Calculated properties

formula; space group; system; method; remark; volume [Å³ per atom]; experiment
La₂SbTe; Cmme; -; r2SCAN; -; 34.8; -
Ga2B3NSb4; R3m; -; MACE-MPA-0 (machine-learned potential); -; 18.8; -
Sr₂ZrPt₃Sb₄; P4̄m2; -; MACE-MPA-0 (machine-learned potential); -; 24.6; -
Ni₂AgIn₄; R3̄m; -; PBEsol; -; 19.5; -
LiCaBN₂; I4̄m2; -; LDA; -; 15.6; -
NiTi; P31m; under uniaxial strain of +2% in the [0001] direction; EAM (force field); doubtful; 14.3; unstrained NiTi (P21/m): volume 13.64 Å³/atom (diffraction)
tetragonal SrSnO3; I4/mcm; at 3 GPa; PET-OMat-S (machine-learned potential); -; 13.5; SrSnO3 (Pnma) at ambient pressure: volume 13.13 Å³/atom (diffraction)
MgMoN₂; R3̄m; -; r2SCAN; -; 9.8; MgMoN2 (P63/mmc): volume 9.68 Å³/atom (298 K, diffraction)
Ti₂Pt₃Ni₃; Pmmm; -; PBEsol; -; 13.1; -
TaWIr₆; P6̄m2; -; BEEF-vdW; -; 15.0; -
PtSe₂; P6₃/mmc; -; r2SCAN+rVV10; -; 21.0; PtSe2 (P-3m1): volume 20.18 Å³/atom (diffraction)
YRh2Si2; I4/mmm; -; PET-OMat-S (machine-learned potential); -; 16.5; -